Crystal; Symmetry; Method; Result; lab value
Fe2NiGa; I4/mmm; r²SCAN; "spontaneous magnetization 1.36 T; DOS spin polarization at EF -69 %"; Fe2NiGa (inverse Heusler, Hg2CuTi type, F-43m): saturation moment per atom = 1.222 μB (SQUID magnetometry)
Ti3Am2K2O10; Fmm2; r²SCAN; spontaneous magnetization 0.63 T; -
RbLi2MoBr8; P-1; r²SCAN+U+rVV10; "spontaneous magnetization 0.034 T; DOS spin polarization at EF 92 %"; -
VMn2O4; P1; r²SCAN+U; spontaneous magnetization 0.51 T; -
MnP2O7; P-1; r²SCAN+U; spontaneous magnetization 0.29 T; -
NpMnTlS4; P2_1/m; r²SCAN; "spontaneous magnetization 0.48 T; DOS spin polarization at EF 100 %"; -
Eu3Pt7B2; R-3m; r²SCAN; "spontaneous magnetization 1.19 T; DOS spin polarization at EF 64 %"; -
SrPuO8Se2; P-1; r²SCAN+U; spontaneous magnetization 0.12 T; -
Cs3GdF6; I4/m; r²SCAN; spontaneous magnetization 0.34 T; -
CoCrSe4; P2/m; r²SCAN+rVV10; "spontaneous magnetization 0.27 T; DOS spin polarization at EF -7 %"; -
AgNpBr6; C2/m; r²SCAN+rVV10; spontaneous magnetization 0.093 T; -
La2PN4; Pnma; r²SCAN; "spontaneous magnetization 0.11 T; DOS spin polarization at EF -63 %"; -
Rh2NiCo; I-4m2; r²SCAN; "spontaneous magnetization 1.13 T; DOS spin polarization at EF -58 %"; -
MnBiCaO5; P2_1/c; r²SCAN+U; spontaneous magnetization 0.19 T; -
Ni6MnSb; P-6m2; r²SCAN; "spontaneous magnetization 0.80 T; DOS spin polarization at EF -52 %"; -
PaBr3; P-1; r²SCAN+rVV10; spontaneous magnetization 0.17 T; -